Compound & Symmetry & Case & Method & Remark & Result & observed \\
\hline
KSb & P21/c & on the r2SCAN+rVV10 structure & r2SCAN0 & - & computed direct gap E_g^dir 2.02 eV & band gap 0.9 eV \\
orthorhombic ZnAs & Pbca & - & BLYP & - & formation enthalpy -0.1 eV atom⁻¹ & - \\
C15 LaRu₂ & - & - & PBE0 & - & V/N 19 Å^3/atom & volume 19.49 Å³/atom (diffraction) \\
triclinic NbBr₅ & P-1 & - & DFT (PBEsol) & - & V/N 32 Å^3/atom & volume 30.28 Å³/atom (215 K, diffraction) \\
pyrite-type RuS₂ & Pa-3 & - & PET-OMat (a learned potential that was trained on PBE), at its own relaxed structure and not DFT's & - & formation enthalpy -0.5 eV atom⁻¹ & formation enthalpy -47 kcal/mol (298 K) \\
rock salt BaSe & - & - & SCAN & - & ω_TO(Γ) 107 cm⁻¹ & zone-centre TO phonon 100 cm⁻¹ \\
SrZrO3 & Pnma & - & revPBE+D3 & - & formation enthalpy -3.3 eV atom⁻¹ & formation enthalpy -1767.3 kJ/mol (298 K) \\
cubic HoIr & Pm-3m & - & revTPSS & 4f moments left out & spin moment of iridium 0.00 Bohr magnetons & - \\